First-principles data

Formula & Space group & Functional & Remark & Ratio of bulk modulus to shear modulus & Longitudinal elastic wave velocity (v$_{l}$) [km/s] & Transverse speed of sound [km/s] & Average speed of sound [km/s] & Debye temperature [K] & Theoretical minimum κ$_{L}$ [W/mK] & experiment \\
\hline
tetragonal NdPdSb$_{2}$ & No. 129 & r²SCAN & metallic, and in good metals electrons carry most of the heat & 2.25 & 3.73 & 1.97 & 2.20 & 225 & 0.50 & - \\
hexagonal Tl$_{5}$Sn$_{3}$Br$_{12}$ & No. 189 & r2SCAN+rVV10 & metallic, and in good metals electrons carry most of the heat & 3.36 & 2.20 & 1.02 & 1.14 & 105 & 0.22 & - \\
tetragonal Sc$_{5}$TiAu$_{4}$ & No. 123 & r²SCAN & metallic, and in good metals electrons carry most of the heat & 3.03 & 4.05 & 1.94 & 2.18 & 240 & 0.60 & - \\
monoclinic lithium vanadium pyrophosphate (LiVP$_{2}$O$_{7}$) & No. 4 & r2SCAN+U & - & 1.42 & 6.75 & 4.07 & 4.50 & 588 & 1.6 & - \\
Nb2W3Mo2 & C2/m & r²SCAN & metallic, and in good metals electrons carry most of the heat & 2.32 & 5.53 & 2.89 & 3.24 & 380 & 0.98 & - \\
ZrTaCo4 & F-43m & r²SCAN & metallic, and in good metals electrons carry most of the heat & 2.48 & 5.39 & 2.76 & 3.09 & 388 & 1.1 & - \\
orthorhombic ZrCoSi$_{2}$ & No. 71 & r²SCAN & metallic, and in good metals electrons carry most of the heat & 1.74 & 7.10 & 4.05 & 4.50 & 548 & 1.4 & - \\
NaAlSe2 & I4/mcm & r²SCAN & - & 2.67 & 3.58 & 1.79 & 2.01 & 210 & 0.49 & - \\
orthorhombic BaInSn$_{3}$ & No. 63 & r²SCAN & metallic, and in good metals electrons carry most of the heat & 3.66 & 3.01 & 1.35 & 1.52 & 143 & 0.32 & - \\
orthorhombic Ca$_{4}$Mn$_{2}$Al$_{2}$O$_{11}$ & No. 69 & r2SCAN+U & - & 1.89 & 8.38 & 4.67 & 5.20 & 698 & 2.0 & - \\
Y2MgFeC & P4/mmm & r²SCAN & metallic, and in good metals electrons carry most of the heat & 1.62 & 5.67 & 3.30 & 3.66 & 405 & 0.94 & - \\
rhombohedral Ba$_{2}$Pt$_{6}$CuSi & No. 166 & r²SCAN & metallic, and in good metals electrons carry most of the heat & 3.40 & 3.72 & 1.71 & 1.93 & 209 & 0.53 & - \\
tetragonal Ni$_{3}$PdAl$_{4}$ & No. 123 & r²SCAN & metallic, and in good metals electrons carry most of the heat & 2.34 & 6.47 & 3.37 & 3.77 & 485 & 1.4 & - \\
rhombohedral TaW$_{2}$Se$_{4}$S$_{2}$ & No. 160 & r2SCAN+rVV10 & metallic, and in good metals electrons carry most of the heat & 1.51 & 3.48 & 2.06 & 2.28 & 250 & 0.57 & - \\
monoclinic LaCoGa & No. 12 & r²SCAN & metallic, and in good metals electrons carry most of the heat & 1.85 & 3.76 & 2.10 & 2.34 & 257 & 0.60 & - \\
hexagonal Hf$_{3}$RhAu$_{2}$Al$_{3}$ & No. 189 & r²SCAN & metallic, and in good metals electrons carry most of the heat & 2.10 & 4.73 & 2.56 & 2.85 & 326 & 0.81 & - \\
monoclinic Ag$_{2}$HgSnSe$_{3}$S & No. 8 & r2SCAN+rVV10 & - & 3.64 & 2.99 & 1.34 & 1.51 & 151 & 0.35 & - \\
monoclinic C$_{10}$H$_{11}$N$_{3}$O$_{3}$ & No. 9 & r2SCAN+rVV10 & - & 2.01 & 4.06 & 2.22 & 2.47 & 356 & 1.1 & - \\
orthorhombic chromium disilicide (CrSi$_{2}$) & No. 70 & r²SCAN & - & 1.39 & 9.05 & 5.49 & 6.06 & 798 & 2.2 & CrSi2 (P6222): Debye temperature = 793 K (single crystal, from elastic constants, from the single-crystal elastic constants of Nakamura) \\
rhombohedral Y$_{6}$UO$_{12}$ & No. 148 & r²SCAN & - & 2.33 & 6.21 & 3.25 & 3.63 & 448 & 1.2 & - \\
orthorhombic Nd$_{2}$NCl$_{3}$ & No. 60 & r²SCAN & - & 2.31 & 4.34 & 2.27 & 2.54 & 262 & 0.59 & - \\
monoclinic CaSnI$_{4}$ & No. 12 & r2SCAN+rVV10 & - & 1.88 & 2.34 & 1.30 & 1.45 & 126 & 0.23 & - \\
Mg2HfTiRh4 & P4/mmm & r²SCAN & metallic, and in good metals electrons carry most of the heat & 2.08 & 5.52 & 2.99 & 3.33 & 401 & 1.0 & - \\
orthorhombic MgRhSi & No. 62 & r²SCAN & metallic, and in good metals electrons carry most of the heat & 2.37 & 6.19 & 3.22 & 3.60 & 432 & 1.1 & - \\